compound, symmetry, system, method, remark, result, measured
rock-salt lead telluride, -, -, DFT-PBE, -, mean atomic volume 35.4 A^3/atom, "volume 33.61 Å³/atom (298 K, diffraction)"
WMo2S3Se3, Cm, "sheet, 2 layers", DFT (LDA), -, theoretical band-gap energy 1.11 eV, -
ScAl₂BiO₆, R3, -, MACE-MPA-0 (machine-learned potential), -, mean atomic volume 10.8 A^3/atom, -
tantala (Ta₂O₅), Cmmm, "As_O (site 3 of 3), sublattice concentration 1/20", DFT-PBE, -, total magnetization of the cell 1 μ_B; largest local spin magnetic moment μ_spin 0.365 μ_B, -
Al₄P₃As(112̄0) surface, R3m, 3.9 Å thick layer, DFT-HSE06, -, theoretical minimum direct band gap 3.012 eV, -
TiNbC2, R-3m, "neutral Ti-on-Nb antisite, 28-atom cell", DFT-r2SCAN, -, average outward displacement of the defect's nearest neighbors -0.022 Å; largest host-atom relaxation distance 0.022 Å, -
Ge₂CO₂, I4̄m2, "ultrathin sheet, 4-layer-thick film", DFT (LDA), doubtful, hole eff. mass (directional harmonic avg.) 0.507 mₑ, -
Sc₂PtLi(110) surface, Fm3̄m, 4.7 Å thick layer, DFT-PBE, -, E_surf 1.15 J/m^2, -
Nb₄Co₄Sn₃Pb, P4̄3m, "V_Co⁰, periodic cell with 24 atoms", DFT-PBEsol, doubtful, total magnetization of the cell 0.348 μ_B; largest local spin magnetic moment μ_spin 0.054 μ_B, -
thallium(I) oxide (Tl₂O), R3̄m, "ultrathin sheet, 2-layer-thick film", LDA (VWN), -, hole eff. mass (directional harmonic avg.) 0.252 mₑ, -
hexagonal cadmium telluride, -, "Cdᵢ⁰, 36-atom simulation cell, Cd-rich chemical potentials", DFT-PBE, doubtful: it includes the strain energy of another functional's geometry, E_f 1.49 eV, -
NaBa₃N, P6₃/mmc, "C_N, sublattice concentration 1/6", PBE+D3(BJ), doubtful: it includes the strain energy of another functional's geometry, energy of substitution 2.72 eV, -
CsRb₃(110) surface, Fm3̄m, 16.0 Å thick layer, DFT-PBEsol, -, E_surf 0.09 J/m^2, -
AlCu(112̄0) surface, R3̄m, 9.6 Å thick layer, DFT-r2SCAN, -, mean density of states in a window of roughly ±0.2 eV centred on E_F 0.348 states/eV per atom, -
IrPtO4, Cmmm, -, SCAN, -, net spin moment 0.17 μB/atom, -
InGa₃TeSe₃, P3m1, "Br_Te, biaxially strained by -0.75% in the ordered crystal's own (0001) plane, 1 out of 4", r2SCAN+D3(BJ)-ATM, doubtful, energy of substitution 0.30 eV, -
Fe2CoNi, Pmmm, -, DFT-r2SCAN, -, net spin moment 1.96 μB/atom, -
L12-ordered Au₃Cu, -, "V_Au⁰, 32-atom simulation cell, Au-rich chemical potentials", MACE-MPA-0 (machine-learned potential), -, E_f 0.65 eV, -
SiO2, C2, "neutral O vacancy (site 3 of 5), 24-atom cell", DFT-r2SCAN, -, theoretical largest energy gap near the Fermi level 5.414 eV; theoretical electronic gap between occupied and empty levels 5.414 eV, "undoped SiO2 (amorphous, fused silica): band gap 9.0 eV (298 K)"
AgGaNBr(112̄0) surface, R3m, 10.0 Å thick layer, PBE0+D3(BJ)-ATM, -, electron affinity χ 5.04 eV, -
marcasite chromium diantimonide(010) surface, -, 6.9 Å thick layer, DFT-PBEsol, not the ground state, electron work function 4.58 eV, -
LiInNb2N4, F222, -, DFT-r2SCAN, -, mean density of states in a window of roughly ±0.4 eV centred on E_F 0.289 states/eV per atom, -
CaCuAlSb2, P3m1, "(11-20) surface, 6.6 Å film", DFT-PBEsol, -, ionization potential (IP) 4.02 eV, -
Hf₆CN₅, P2/m, "Sb_Hf (site 2 of 4), 16.7% Sb doping", DFT-PBEsol, -, mean density of states in a window of roughly ±0.4 eV centred on E_F 0.271 states/eV per atom, -
SnSi₅C₆, P3m1, -, PET-OMat-S (machine-learned potential), -, C44 134.7 GPa, -
TiVCo2Si2, P21/m, "(010) surface, 7.3 Å film", DFT-PBEsol, -, mean density of states in a window of roughly ±0.2 eV centred on E_F 1.210 states/eV per atom, -
Mn3Ir, P63/mmc, "(0001) surface, 5.9 Å film", DFT (LDA), doubtful, mean nearest-neighbour (NN) spacing 2.374 Å; z_max − z_min of the slab's atomic positions 3.876 Å; minimum interatomic distance 2.341 Å, -
Nb₃W₃C₅, Cm, -, DFT-PBEsol, -, mean atomic volume 11.4 A^3/atom, -
claudetite (arsenic(III) oxide), P2₁/c, "ultrathin sheet, 2-layer-thick film", PBE+D3(BJ), -, ionization potential (IP) 6.02 eV, -
NbMo5, Cmmm, "(010) surface, 13.3 Å film", DFT (LDA), -, E_surf 3.27 J/m^2, -
diamond cubic Si, Fd-3m, "(111) surface, 18.8 Å film, hydrogen-capped", LDA (VWN), -, theoretical minimum direct band gap 1.527 eV, "bulk Si (diamond, Fd-3m): smallest direct gap 3.4 eV (approximate)"
Li₂SiMoTe₆, Cm, "I_Te (site 2 of 5), sublattice concentration 1/18", DFT-PBE, -, energy of substitution -0.54 eV, -